Simulation summary

With DFT-PBE, we obtain for B20 cobalt monogermanide a unit-cell parameter a of 4.636 Å, a density of 8.772 g/cc, a ⟨dNN⟩ of 2.381 Å and a shortest nearest-neighbor distance of 2.381 Å. As measured, it has a = 4.637 Å (cubic B20 (FeSi type), powder, earlier published value). As measured, CoGe (Ni3Sn4 type, C2/m) has a density of 8.24 g/cm³ (pycnometric).

With DFT-PBEsol, we obtain for tin substituting for molybdenum in molybdenum monocarbide (P6₃/mmc, hexagonal) (1 in every 18 substituted) a unit-cell parameter a of 2.910 Å, a cell length c of 5.670 Å, an avg. dopant–NN distance (6 neighbors) of 2.294 Å and an atomic volume change ΔΩ/Ω0 of 1.472 %.

With DFT-PBEsol, we obtain for erbium substituting for titanium in TiSi₂O₆ (C2, monoclinic) (1 in every 4 substituted) a unit-cell parameter a of 9.663 Å, a lattice parameter b of 4.924 Å, a cell length c of 5.727 Å, an avg. dopant–NN distance (4 neighbors) of 2.040 Å and an atomic volume change ΔΩ/Ω0 of 2.968 %.

With DFT-PBE, we obtain for nickel substituting for cobalt (8-fold site) in CoFe (C2/m, monoclinic) (8.33% Ni substitution) a unit-cell parameter a of 9.021 Å, a lattice parameter b of 2.832 Å, a cell length c of 8.065 Å, an avg. dopant–NN distance (8 neighbors) of 2.476 Å and an atomic volume change ΔΩ/Ω0 of 0.047 %.